Crystal  Symmetry  Case  Theory  Remark  Result  experimental value
2H-NbS2  P63/mmc  at 8 GPa  rev-vdW-DF2  -  lowest zone-center optical phonon frequency (negative if imaginary) 27.15 cm-1  -
Li3LaBi2  P-3m1, #164  +1% biaxial strain in the (0001) plane  r2SCAN+D3(BJ)-ATM  -  E(ε) − E(0) 1.394 meV per atom; mean in-plane normal stress in the tension-positive convention 0.912 GPa  -
cubic AlP  -  +0.8% biaxial strain in the (001) plane  PBE  -  average electron effective mass 0.34 mₑ  -
ordered AlAs0.5Sb0.5  P3m1, #156  -  PBE  -  GH 32.32 GPa; E_VRH 81.32 GPa; C11 102.6 GPa; C12 36.30 GPa; C13 26.45 GPa  -
EuOsC2  Cmcm, #63  -  PBE+U  -  ΔHf 0.1 eV atom⁻¹  -
Ba2ZrTiO6  P4/mmm, #123  started as Pmm2  rigid-ion Morse (force field)  -  volume 14 A^3/atom  -
InGa2AlO6  R3  -  PBE+D3  doubtful: it includes the strain energy of another functional's geometry  ΔHf -2.1 eV atom⁻¹  -
InBAsSb  Pmm2, #25  -  r2SCAN+rVV10  -  DOS near EF (about ±0.2 eV) 0.429 states/eV per atom; average Fermi velocity 6.624 10⁵ m/s  -
ordered Sc0.5Al0.5N  R-3m, #166  +3.6% biaxial strain in the (10-10) plane  MACE-MPA-0 (machine-learned potential)  -  E(ε) − E(0) 33.30 meV per atom; mean in-plane normal stress in the tension-positive convention 13.84 GPa  -
Ba-I  -  -  PBEsol  -  DOS near EF (about ±0.2 eV) 1.213 states/eV per atom; average Fermi velocity 4.010 10⁵ m/s; GH 6.39 GPa; E_VRH 15.59 GPa; C11 12.85 GPa; C12 7.46 GPa  shear modulus 4.8 GPa, Young's modulus 13 GPa (bcc), C11 12.6 GPa (single crystal), C12 8 GPa (single crystal)
HoB2  P6/mmm, #191  +2% biaxial strain in the (0001) plane  r²SCAN  -  volume 12 A^3/atom  unstrained HoB2 (P6/mmm): volume 11.85 Å³/atom (diffraction)
AgLiTa2S6  Cmmm  at 4.5 GPa  rev-vdW-DF2  -  calculated E_gap 0.0 eV  -